First-principles data

According to PBEsol, a sheet of WMoTe4 (+1.6% biaxial strain in its plane) (remark: without LO-TO splitting) has a highest zone-center phonon frequency of 284 cm-1.
At the PBE level, BaCuZrO4 (I4mm) (at 8 GPa) (remark: doubtful) shows a density of states within about 0.2 eV of the Fermi level of 0.109 states/eV per atom.
According to HSE06@PBE, trigonal GaAl2P3 (No. 156) has a calculated smallest direct gap of 2.981 eV.
According to HSE06@PBE, a sheet of Mo3S4Se2 (-0.5% biaxial strain in its plane) has a calculated band gap of 2.35 eV.
At the Vashishta (force field) level, zinc-blende InP (No. 216) ((001) biaxial strain, ε = +2.4%) shows a volume of 25.8 Å³/atom. Experimentally, unstrained InP (F-43m) has a volume of 25.03 Å³/atom (diffraction).
According to PBE+U, monoclinic CsGdW2O8 (No. 15) has a net magnetic moment of 0.58 μB/atom.
At the optB88-vdW level, monoclinic ZrMoSi4 (No. 3) shows a density of states within about 0.4 eV of the Fermi level of 0.287 states/eV per atom.
At the PBE level, rhombohedral SrCu2Ga (No. 166) shows a volume of 21.3 Å³/atom. When it is measured, the volume is 20.96 Å³/atom (diffraction).